compound & space group & case & observed & functional & result \\
\hline
Li2SnF6 & P-31m & - & - & SevenNet-0 (machine-learned potential) & shear modulus (Hill average) 33.52 GPa; Young's modulus (Hill average) 83.94 GPa; elastic constant C11 94.66 GPa; elastic constant C12 31.50 GPa; elastic constant C13 39.36 GPa; elastic constant C33 98.87 GPa \\
6R-CaGe$_2$ & - & - & - & DFT-LDA & shear modulus (Hill average) 37.50 GPa; Young's modulus (Hill average) 92.50 GPa; elastic constant C11 112.8 GPa; elastic constant C12 38.55 GPa; elastic constant C13 33.27 GPa; elastic constant C33 88.69 GPa \\
Zr$_2$MgO$_5$ & Cmcm & - & - & rigid-ion Morse (force field) & shear modulus (Hill average) 68.70 GPa; Young's modulus (Hill average) 180.5 GPa \\
LiFe$_3$ & Pm$\bar{3}$m & - & - & PET-OMat-S (machine-learned potential) & shear modulus (Hill average) 27.00 GPa; Young's modulus (Hill average) 73.55 GPa; elastic constant C11 92.45 GPa; elastic constant C12 87.04 GPa; elastic constant C44 77.48 GPa; Poisson's ratio (Hill average) 0.362 \\
VHfCo$_4$Si$_4$ & Cmmm & - & - & PET-OMat-S (machine-learned potential) & shear modulus (Hill average) 84.66 GPa; Young's modulus (Hill average) 220.0 GPa; Poisson's ratio (Hill average) 0.299; longitudinal speed of sound in a polycrystal 6.319 km/s; transverse speed of sound in a polycrystal 3.381 km/s; elastic Debye temperature 478.8 K \\
Rb$_4$Br$_3$Cl & Im$\bar{3}$m & - & - & MACE-MPA-0 (machine-learned potential) & shear modulus (Hill average) 9.55 GPa; Young's modulus (Hill average) 24.02 GPa; elastic constant C11 38.91 GPa; elastic constant C12 5.31 GPa; elastic constant C44 6.42 GPa; Poisson's ratio (Hill average) 0.258 \\
ScLuF$_6$ & P$\bar{3}$m1 & - & - & SevenNet-l3i5+D3(BJ) (machine-learned potential) & shear modulus (Hill average) 46.74 GPa; Young's modulus (Hill average) 121.0 GPa; elastic constant C11 168.7 GPa; elastic constant C12 62.71 GPa; elastic constant C13 27.04 GPa; elastic constant C33 333.6 GPa \\
NbCo6Ge3Si3 & P6mm & - & - & MACE-MPA-0 (machine-learned potential) & shear modulus (Hill average) 84.22 GPa; Young's modulus (Hill average) 219.8 GPa; elastic constant C11 293.8 GPa; elastic constant C12 129.7 GPa; elastic constant C13 110.3 GPa; elastic constant C33 414.6 GPa \\
c-Si & - & - & shear modulus 65.97 GPa (298 K), Young's modulus 170 GPa, C11 165.7 GPa (diamond cubic, single crystal, 300 K, picosecond acoustics phonon imaging), C12 63.9 GPa (diamond cubic, single crystal, 300 K, picosecond acoustics phonon imaging), C44 79.6 GPa (cubic, single crystal, 298 K), Poisson's ratio 0.28 (diamond cubic, 300 K, (100) orientation) & MACE-MPA-0 (machine-learned potential) & shear modulus (Hill average) 49.17 GPa; Young's modulus (Hill average) 124.0 GPa; elastic constant C11 127.3 GPa; elastic constant C12 65.87 GPa; elastic constant C44 67.37 GPa; Poisson's ratio (Hill average) 0.261 \\
Sn2ZrPbO6 & P4/mmm & - & - & SevenNet-l3i5 (machine-learned potential) & shear modulus (Hill average) 51.38 GPa; Young's modulus (Hill average) 137.2 GPa; elastic constant C11 208.8 GPa; elastic constant C12 129.7 GPa; elastic constant C13 84.54 GPa; elastic constant C33 236.9 GPa \\
Ag$_3$Mg & Pm$\bar{3}$m & on the lattice of MgPd3 & - & EAM (force field) & shear modulus (Hill average) 52.63 GPa; Young's modulus (Hill average) 142.2 GPa; elastic constant C11 194.8 GPa; elastic constant C12 140.8 GPa; elastic constant C44 82.04 GPa; Poisson's ratio (Hill average) 0.351 \\
Sn$_3$Ag$_{12}$Sb & Pmm2 & - & - & PET-OMat-S (machine-learned potential) & shear modulus (Hill average) 16.82 GPa; Young's modulus (Hill average) 46.89 GPa \\